DFT results

Task: estimate the r²SCAN result for MnPd2Pt (P4/mmm).
Answer: elastic shear modulus 63.1 GPa, Young's modulus E 170 GPa, Poisson's coefficient ν 0.34, crystallographic density D_x 12.9 g/cm³, bulk modulus B 180 GPa and elastic anisotropy (universal index) 0.94

Task: estimate the r²SCAN result for La2NiRh2 (Immm).
Answer: elastic shear modulus 15.4 GPa, Young's modulus E 43.9 GPa, Poisson's coefficient ν 0.43, crystallographic density D_x 8.69 g/cm³, bulk modulus B 99.3 GPa and elastic anisotropy (universal index) 7.9

Q: What does r²SCAN give for KCd13 (Fm-3c)?
A: The elastic shear modulus is 30.3 GPa, the Young's modulus E is 75.5 GPa, the Poisson's coefficient ν is 0.25, the crystallographic density D_x is 7.51 g/cm³, the bulk modulus B is 49.8 GPa and the elastic anisotropy (universal index) is 0.12.

Q: What does r2SCAN+rVV10 give for C8H12Br2Se (C2/c)?
A: The elastic shear modulus is 6.4 GPa, the Young's modulus E is 16.6 GPa, the Poisson's coefficient ν is 0.29, the crystallographic density D_x is 2.40 g/cm³, the bulk modulus B is 12.7 GPa and the elastic anisotropy (universal index) is 0.57.

Task: estimate the r2SCAN+U result for Sr2NiHfO6 (Fm-3m).
Answer: elastic shear modulus 114 GPa, Young's modulus E 282 GPa, Poisson's coefficient ν 0.24, crystallographic density D_x 7.06 g/cm³, bulk modulus B 180 GPa and elastic anisotropy (universal index) 0.12

Task: estimate the r²SCAN result for Ba7Ti2Ta4O21 (R-3m).
Answer: elastic shear modulus 62.8 GPa, Young's modulus E 162 GPa, Poisson's coefficient ν 0.29, crystallographic density D_x 7.37 g/cm³, bulk modulus B 128 GPa and elastic anisotropy (universal index) 1.1

Task: estimate the r2SCAN+rVV10 result for C16H22O2 (P-1).
Answer: elastic shear modulus 5.6 GPa, Young's modulus E 14.5 GPa, Poisson's coefficient ν 0.28, crystallographic density D_x 1.24 g/cm³, bulk modulus B 10.2 GPa and elastic anisotropy (universal index) 3.1

Q: What does r²SCAN give for HfCoRhCu (Pmmm)?
A: The elastic shear modulus is 91.4 GPa, the Young's modulus E is 236 GPa, the Poisson's coefficient ν is 0.29, the crystallographic density D_x is 12.1 g/cm³, the bulk modulus B is 185 GPa and the elastic anisotropy (universal index) is 0.70.

Task: estimate the r²SCAN result for W2Ga2Al7 (C2/m).
Answer: elastic shear modulus 55.4 GPa, Young's modulus E 144 GPa, Poisson's coefficient ν 0.30, crystallographic density D_x 6.56 g/cm³, bulk modulus B 120 GPa and elastic anisotropy (universal index) 0.98

Task: estimate the r²SCAN result for NbNi6Zn (P4/mmm).
Answer: elastic shear modulus 94.3 GPa, Young's modulus E 246 GPa, Poisson's coefficient ν 0.31, crystallographic density D_x 9.23 g/cm³, bulk modulus B 212 GPa and elastic anisotropy (universal index) 0.93

Task: estimate the r2SCAN+U result for Mg3FeO6 (R-3).
Answer: elastic shear modulus 49.2 GPa, Young's modulus E 132 GPa, Poisson's coefficient ν 0.34, crystallographic density D_x 3.64 g/cm³, bulk modulus B 140 GPa and elastic anisotropy (universal index) 0.58

Q: What does r2SCAN+rVV10 give for Y3SiTe2 (Immm)?
A: The elastic shear modulus is 42.4 GPa, the Young's modulus E is 105 GPa, the Poisson's coefficient ν is 0.24, the crystallographic density D_x is 5.48 g/cm³, the bulk modulus B is 67.1 GPa and the elastic anisotropy (universal index) is 0.91.

Q: What does r2SCAN+rVV10 give for Sr3CaSe4 (P4/mmm)?
A: The elastic shear modulus is 32.0 GPa, the Young's modulus E is 78.6 GPa, the Poisson's coefficient ν is 0.23, the crystallographic density D_x is 4.38 g/cm³, the bulk modulus B is 48.1 GPa and the elastic anisotropy (universal index) is 0.62.

Task: estimate the r²SCAN result for Fe2AlB2 (Cmmm).
Answer: elastic shear modulus 157 GPa, Young's modulus E 383 GPa, Poisson's coefficient ν 0.22, crystallographic density D_x 5.88 g/cm³, bulk modulus B 231 GPa and elastic anisotropy (universal index) 0.04
As measured, it has a shear modulus of 107.7 GPa (298 K, mechanical resonance), a Young's modulus of 264.5 GPa (298 K, mechanical resonance), a Poisson's ratio of 0.23 (polycrystal, 298 K, resonance) and a bulk modulus of 162.4 GPa (298 K, mechanical resonance).

Task: estimate the r²SCAN result for Sc4ZrRh (C2/m).
Answer: elastic shear modulus 40.7 GPa, Young's modulus E 104 GPa, Poisson's coefficient ν 0.27, crystallographic density D_x 4.77 g/cm³, bulk modulus B 74.6 GPa and elastic anisotropy (universal index) 0.19

Task: estimate the r²SCAN result for Ca3Pt4Si4 (Immm).
Answer: elastic shear modulus 36.2 GPa, Young's modulus E 97.8 GPa, Poisson's coefficient ν 0.35, crystallographic density D_x 7.97 g/cm³, bulk modulus B 103 GPa and elastic anisotropy (universal index) 1.2